DFT results

When C15H17N3O (P-1) is calculated with r2SCAN+rVV10, the mean atomic volume is 8.4 Å³/atom.

When SrGe<sub>2</sub>O<sub>5</sub> (C2/c) is calculated with r²SCAN, the mean atomic volume is 12.0 Å³/atom.

When HfSn(PO<sub>4</sub>)<sub>2</sub> (C2/m) is calculated with r²SCAN, the mean atomic volume is 13.9 Å³/atom.

We ran r²SCAN on Mn<sub>3</sub>RhIr<sub>12</sub> (P4/mmm) and found that its mean atomic volume is 14.0 Å³/atom.

We ran r2SCAN+rVV10 on Tm2SiI2 (R-3m) and found that its mean atomic volume is 30.9 Å³/atom.

When NaAu(CN<sub>3</sub>S<sub>2</sub>)<sub>2</sub>·3H<sub>2</sub>O (P-1) is calculated with r2SCAN+rVV10, the mean atomic volume is 13.1 Å³/atom. In the lab, it shows a volume of 13.53 Å³/atom (90 K, diffraction).

When LaRhAsO (P4/nmm) is calculated with r²SCAN, the mean atomic volume is 18.3 Å³/atom.

When V<sub>2</sub>FeGe (Ama2) is calculated with r²SCAN, the mean atomic volume is 12.7 Å³/atom.